- orthorhombic ZnCrMoO$_4$ in Imma, no. 74: r2SCAN+U calculated least direct gap 2.40 eV
- monoclinic calcium hexafluorozirconate (CaZrF$_6$) in C2/c, no. 15, NM calculation: DFT-r2SCAN calculated least direct gap 7.18 eV
- half-Heusler TiRhSb in F-43m, no. 216: DFT-HSE06 calculated least direct gap 2.38 eV
- hexagonal KYO$_2$ in P6$_3$/mmc, no. 194: DFT-HSE06 calculated least direct gap 5.87 eV
- cubic Cs$_2$KBiCl$_6$ in Fm-3m, no. 225: r2SCAN+rVV10 calculated least direct gap 4.45 eV [lab value: optical gap 3.35 eV (powder, diffuse reflectance)]
- ScTaS4 in P2/m: DFT-HSE06 calculated least direct gap 0.84 eV
- monoclinic K$_5$Mo$_4$O$_{14}$F in C2/c, no. 15: DFT-HSE06 calculated least direct gap 5.28 eV
- tetragonal bismuth oxybromide: HSE06+D3 calculated least direct gap 3.30 eV, density 8.45 g/cm³ [lab value: smallest direct gap 3.0 eV (293 K, optical absorption), density 8.08 g/cm³ (288 K)]
- monoclinic LiSbS$_2$ in C2/c, no. 15: DFT-HSE06 calculated least direct gap 1.00 eV
- gamma-CuBr in F-43m: DFT-HSE06 calculated least direct gap 2.20 eV [lab value: band gap 2.94 eV (cubic, 300 K, direct)]
- Tl2PtI6 in Fm-3m: DFT-HSE06 calculated least direct gap 0.97 eV
- tetragonal LiTaN$_2$ in I4$_1$/amd, no. 141: DFT-HSE06 calculated least direct gap 1.09 eV